First-principles data

compound	space group	case	theory	remark	result	measured
ZnO	I4cm	-	WC	-	calculated largest energy gap near the Fermi level 1.274 eV; calculated energy of the lowest unoccupied state relative to the highest occupied state 1.274 eV	ZnO (P63mc): band gap 3.4 eV
CsRbTeF6	P3, No. 143	neutral V_F (2-fold site), 27-atom cell	r²SCAN+D4	-	net spin magnetization integrated over the cell 1 Bohr magnetons; maximum local spin moment 0.233 Bohr magnetons	-
V6GeAs	Pm-3, No. 200	-	rMS-RPBEl	doubtful: it includes the strain energy of another functional's geometry	V3Ge–V3As mixing energy (Pm-3n endmembers as reference) -6.943 meV/atom	-
Li2ZnSi	P-3m1, No. 164	Al_Zn, 1 in 18	r²SCAN	-	length of lattice vector a 4.190 Å; lattice parameter c 8.228 Å; average distance from the dopant site to its 3 nearest neighbors 2.439 Å; per-atom volume change ΔV/V0 0.208 %	-
ordered Zr0.5Ti0.5PtSi	Pmc21, No. 26	Ni_Pt (next to 2 Pt, 4 Si, 4 Ti and 2 Zr), 1 in 8	r²SCAN	-	substitutional energy 0.73 eV	-
Au4Si	C2221, No. 20	(100) facet, 11.7 Å film	LDA	doubtful: it includes the strain energy of another functional's geometry	E_surf 1.58 J/m^2	-
WSSe	Pm, No. 6	two-dimensional (2D) nanosheet, 4 layers	HSE06+D3(BJ)	doubtful	ionization potential (IP) 5.39 eV	-
Si4CSn3	Pmm2	-	GGA-PBEsol	-	cell volume per atom 21.5 A^3/atom	-